Computed values

trigonal AuCuSn$_2$ [#156] by SevenNet-l3i5 (machine-learned potential) => volume per atom 21.5 Å³ per atom
tetragonal Fe$_2$Pt$_3$Ni$_3$ [#99], (001) in-plane biaxial strain of +1% by PET-OMat-S (machine-learned potential) => volume per atom 13.1 Å³ per atom
monoclinic CdHgZnTe$_3$ [#8], Cm ordering, 57% unlike pairs by Stillinger-Weber (force field) => volume per atom 31.9 Å³ per atom
Ga3B3N5As [P3m1], -1.6% biaxial strain in the (0001) plane by PBE+D3(BJ) => volume per atom 9.6 Å³ per atom
La [Im-3m] by DFT-PBEsol => volume per atom 35.0 Å³ per atom [expt.: La (Fm-3m): volume = 37.30 Å³/atom (diffraction)]
Cd3Se2Te [P63mc] by DFT (r2SCAN) => volume per atom 31.0 Å³ per atom
orthorhombic TaWAs$_2$ [#25] by PET-OMAD-S (machine-learned potential) => volume per atom 16.4 Å³ per atom
beta-quartz silicon(IV) oxide, (11$\bar{2}$0) in-plane biaxial strain of -3% by BKS (force field) => volume per atom 13.5 Å³ per atom [expt.: unstrained SiO2 (P6222): volume = 13.23 Å³/atom (diffraction)]